Simulation summary

| Compound | Symmetry | Case | Method | Remark | Result | expt. |
|---|---|---|---|---|---|---|
| Pt₅IrGe₂Si | Amm2 | - | LDA | - | calculated E_g 0.00 eV | - |
| HfRhAu₂ | P4/mmm | - | HISS | - | average volume per atom 16.8 Å³/atom | - |
| Rb2LiBi | Cmcm | - | TASK | doubtful | harmonic mean of the directional hole effective masses 3.621 m0 | - |
| HfTa₄ | C2/m | - | MACE-MPA-0 (machine-learned potential) | - | wavenumber of the lowest-lying optical phonon at the Brillouin zone centre (negative if imaginary) 53.45 1/cm | - |
| Zn3SSe2 | Cc | - | evGW0@r2SCAN | - | calculated E_g 3.06 eV | - |
| ordered Mg₀.₂₅Cd₀.₇₅Te | R3m | - | rev-vdW-DF2 | - | E_f -0.58 eV per atom | - |
| CrB-type zirconium monosilicide | - | +2% isotropic strain within the (010) plane | r2SCAN | - | density of states within about 0.2 eV of the Fermi energy 0.293 states/eV per atom; energy relative to the unstrained structure 14.09 meV atom⁻¹; average in-plane stress (tensile positive) 6.102 GPa | - |
| ordered Ga₀.₂₅Al₀.₇₅N | P4̄m2 | +2% (100) biaxial strain, out-of-plane dimension fixed | GW (G₀W₀@r2SCAN) | - | calculated smallest direct gap 4.720 eV | Ga0.25Al0.75N (alloy, P63mc): band gap = 5.2 eV (film, doped, 295 K, photoluminescence) |
| CuTl₃P₂Te₂ | P4̄m2 | fixed CuIn₃P₂Te₂ cell | r2SCAN | without LO-TO splitting | highest-frequency Γ mode without LO–TO splitting 294 1/cm | - |
| Pb₃ZnSe₃Te | R3m | fixed Pb₃CdSe₃Te cell | HSE06 | - | calculated E_g 0.97 eV | - |
| gamma-GaSe | R3m | +1.6% uniaxial strain along [11-20] | rVV10 | - | wavenumber of the lowest-lying optical phonon at the Brillouin zone centre (negative if imaginary) 54.12 1/cm | - |
| ordered Cd₀.₂Mg₀.₄Zn₀.₄Se | R3m | - | PBEsol | - | average volume per atom 25.0 Å³/atom | - |